Simulation summary

MGGAC gives hexagonal MgCN2 [P63/mmc] (+2.25% shear strain between [1-100] and [11-20]) a calculated lowest direct band-gap energy E_dir of 4.928 eV.

DFT (PBEsol) gives CsScCdBr6 [P312] a calculated lowest direct band-gap energy E_dir of 2.915 eV.

HSE06 hybrid DFT predicts that LiInS2 [P-4m2] has a calculated lowest direct band-gap energy E_dir of 3.001 eV and a harmonic mean of the directional hole effective masses of 0.638 m0. Measurements on LiInS2 (orthorhombic wurtzite-type (beta-NaFeO2 type), Pna21) find a band gap of 3.72 eV (single crystal, 80 K, optical absorption edge).

HSE06+D3(BJ) gives trigonal Hf2Zr2S3Se5 [P3m1] (-1.5% biaxial strain in the (0001) plane) a calculated lowest direct band-gap energy E_dir of 1.537 eV, a strain energy Es of 5.349 meV per atom and a mean in-plane stress σ∥ (positive = tensile) of -2.578 GPa.